Calculated properties

## CuGaTe2 (#8)
HSEsol results
density of states within about 0.4 eV of the Fermi energy: 0.071 states/eV per atom

## CsF4KO2W (#8)
r²SCAN+D3(BJ)-ATM results
remark: doubtful
average electron effective mass: 6.28 m₀

## S2Zr (#227)
WC results
remark: doubtful: it includes the strain energy of another functional's geometry
formation energy: -1.70 eV per atom
expt.: S2Zr (P-3m1): formation enthalpy -573 kJ/mol (powder, assessed value from the OECD NEA thermochemical review)

## KSbZn (#187)
DFT-HSE06 results
unit cell dimension a: 4.537 Å
calculated density: 3.888 g/cc
average distance from each atom to its closest neighbor: 3.003 Å

## AlPtSn (#216)
optPBE-vdW results
volume per atom: 20.5 Å³/atom

## AlAs4Ga2In (#115)
M06-HF results
calculated minimum direct band gap: 5.609 eV

## CuGaS2 (#194)
DFT-PBEsol results
formation energy: -0.39 eV per atom

## Cl4Cs2F2Ge (#139), pressure: 2 GPa
r²SCAN+D3(BJ) results
volume per atom: 24.7 Å³/atom

## CsKLiSb (#160)
DFT-PBEsol results
remark: doubtful: the gap is so narrow that the bands may be inverted
average electron effective mass: 0.12 m₀

## 2H-NbS2, +2.4% (0001) biaxial strain
rVV10 results
volume per atom: 20.4 Å³/atom

## In4Al2P3Sb3 (P3m1)
HISS results
calculated minimum direct band gap: 0.557 eV

## Li2SrTe2 (#164)
DD-r²SCANH results
calculated minimum direct band gap: 4.486 eV

## F4SbTl (#5)
DFT-HSE06 results
calculated minimum direct band gap: 5.169 eV

## In2NP (#115)
DFT-HSE06 results
calculated VBM–CBM gap: 0.00 eV

## BaLiP2Sc (#119)
MACE-MPA-0 (machine-learned potential) results
volume per atom: 23.5 Å³/atom

## Ir2VW (#65)
SevenNet-0 (machine-learned potential) results
formation energy: -0.45 eV per atom